Computed values

PBEsol run on cubic AlAuHf [F-43m] finished: cell volume per atom = 20.1 A^3/atom
PBEsol+D3 run on monoclinic selenium oxydifluoride [P21/m], at 3 GPa finished: cell volume per atom = 12.8 A^3/atom; vs experiment: SeOF2 (Pca21) at ambient pressure: volume 16.44 Å³/atom (diffraction)
PBEsol run on tetragonal HgLi2SiSe4 [I-42m] finished: cell volume per atom = 23.5 A^3/atom
optPBE-vdW run on rhombohedral Cd5PbS6 [R3] finished: cell volume per atom = 27.8 A^3/atom
rSCAN run on trigonal BeMgAsH [P3m1] finished: cell volume per atom = 13.0 A^3/atom
SevenNet-l3i5 (machine-learned potential) run on cubic SnNi2 [Fd-3m] finished: cell volume per atom = 14.2 A^3/atom
PBEsol run on orthorhombic Ru2MoWTa4 [Amm2] finished: cell volume per atom = 15.9 A^3/atom
PET-OMat-S+D3(BJ) (machine-learned potential) run on monoclinic Al2InSeS2 [C2/m] finished: cell volume per atom = 24.3 A^3/atom
SevenNet-l3i5 (machine-learned potential) run on RbLi2As [Fm-3m] finished: cell volume per atom = 22.8 A^3/atom
MACE-MPA-0+D3(BJ) (machine-learned potential) run on orthorhombic GaInAsSb [Pmm2] finished: cell volume per atom = 28.5 A^3/atom
LDA run on monoclinic Ta3Ge5As [C2] finished: cell volume per atom = 15.7 A^3/atom
r2SCAN run on monoclinic In2CaSb [C2/m] finished: cell volume per atom = 27.0 A^3/atom